- Fe₅PtNi₄ (P4/mmm), shear strain of +1.8% between the [100] and [001] directions: DFT-PBEsol density of states within about 0.2 eV of the Fermi level 0.653 states/eV per atom, spin polarisation near the Fermi level -44.32 %, largest spin moment on one atom 2.636 μB, energy relative to the unstrained cell 1.614 meV/atom, shear stress 2.525 GPa
- ScGaIn₂N₄ (P4̄2m): DFT-PBEsol volume 14.1 Å³ per atom
- Mg₃ZnGe₂O₈ (R3̄m): PBEsol+D3(BJ) (remark: doubtful) hole mass (harmonic mean over directions) 1.360 m_e
- Co₂Ni₂SiGe₃ (Pm), -3% uniaxial deformation along [010]: DFT-r2SCAN density of states within about 0.2 eV of the Fermi level 0.357 states/eV per atom
- NiPtAg6Cu8 (Pm), +2.4% biaxial strain in the (010) plane, other dimensions held: PET-OMAD-S (machine-learned potential) energy relative to the unstrained cell 14.74 meV/atom, mean in-plane stress, positive in tension 6.755 GPa
- Fe₃Co (Pm3̄m): AM05 net magnetic moment 2.35 μB per atom [experiment: Fe0.75Co0.25 (alloy, Im-3m): saturation moment per atom = 2.45 μB (magnetization)]
- lutetium monosulfide (F4̄3m): RPBE density of states within about 0.2 eV of the Fermi level 0.510 states/eV per atom, mean Fermi velocity 5.856 10⁵ m/s, energy relative to the rocksalt structure 309.5 meV/atom
- MgZn₄SSe₄ (Imm2): PET-MAD-S 1.6+D3(BJ) (machine-learned potential) lowest optical phonon at the zone centre (negative if imaginary) 50.81 cm⁻¹
- Hf₂S₃Se, two-dimensional (2D) nanosheet: DFT-PBEsol mean electron effective mass 0.36 electron masses
- cubic rubidium lead tribromide, 2 GPa: PBE+D3(BJ) volume 37.8 Å³ per atom
- ZrTaSi₄ (Amm2): revPBE formation energy -0.43 eV per atom
- tripotassium vanadate (I4̄2m): DFT-PBEsol calculated smallest direct gap 3.834 eV
- SnSSe, two-dimensional (2D) nanosheet: DFT-HSE06 calculated band gap 0.78 eV
- B2 AlRu (Pm-3m): DFT-PBE bulk modulus 203 GPa [experiment: bulk modulus = 208 GPa (polycrystal, experimental column of Table 8)]
- Hg₇S₂Se₅ (R3m): rev-vdW-DF2 formation energy -0.16 eV per atom
- PtPd3Ge2Si2 (Pm), +2.25% shear strain between [100] and [010]: DFT-PBEsol mean distance to the nearest neighbour 2.447 Å, shortest distance from Ge to its first shell of neighbours 2.471 Å, longest distance from Ge to its first shell of neighbours 2.916 Å
- Ba₂ZrTiO₆ (P4/mmm), 8 GPa: DFT-PBEsol change in volume -4.167 %
- Mo2Re (Fmmm), -2% biaxial strain in the (001) plane: PET-OMat-S (machine-learned potential) volume 15.2 Å³ per atom
- In₄PAs₃ (R3m), -1.2% uniaxial deformation along [112̄0]: DFT-r2SCAN lattice constant c 42.07 Å, density 5.370 g/cm³, mean distance to the nearest neighbour 2.604 Å, shortest distance from P to its first shell of neighbours 2.561 Å, longest distance from P to its first shell of neighbours 2.598 Å, mean transverse strain 0.324 %
- ZrAl (P4/mmm), +1.6% uniaxial strain along [001], other dimensions held: vdW-DF-C09 density of states within about 0.2 eV of the Fermi level 0.759 states/eV per atom, mean Fermi velocity 4.854 10⁵ m/s, energy relative to the unstrained cell 2.243 meV/atom, uniaxial stress, positive in tension 2.272 GPa
- FeB2 (Pnma), -2% biaxial strain in the (010) plane: GW (G₀W₀@PBE) calculated band gap 0.46 eV
- TaNbAsSb (Imm2): PET-OMAD-S (machine-learned potential) lowest optical phonon at the zone centre (negative if imaginary) 112.9 cm⁻¹
- CdHgSSe (P3m1): MACE-MPA-0 (machine-learned potential) formation energy -0.39 eV per atom
- In₂GeSiO₇ (Cm): DFT-PBE (remark: doubtful: it includes the strain energy of another functional's geometry) formation energy -1.88 eV per atom
- Ba₃Ti₂SnO₉ (P4/mmm): optB88-vdW (remark: doubtful) hole mass (harmonic mean over directions) 1.218 m_e
- GeCO₄ (P2₁): DFT-PBEsol mean distance from the Ge site to its 4 nearest neighbours 1.789 Å
- InPS4 (I-4): HSE03 calculated band gap 3.22 eV [experiment: band gap = 3.44 eV]
- GeSi5N8 (Pm), +2.25% shear strain between [001] and [010]: GFN1-xTB (tight binding) mean electron effective mass 0.89 electron masses
- Ba₂SbI (P4/mmm): revPBE+D3(BJ) (remark: without LO-TO splitting) highest zone-center phonon frequency 118 cm⁻¹
- NbSSe, sheet, +0.5% biaxial strain in its plane: DFT-PBE mean distance to the nearest neighbour 2.529 Å, height between the outermost atoms 3.222 Å, shortest distance from Nb to its first shell of neighbours 2.480 Å, longest distance from Nb to its first shell of neighbours 2.627 Å
- SnGeBi₄S₈, two-dimensional (2D) nanosheet: DFT (LDA) ionization potential 5.94 eV
- La₂Ni₂I (P6̄m2), -2.25% (112̄0) biaxial strain: PBEsol+SOC density of states within about 0.2 eV of the Fermi level 0.925 states/eV per atom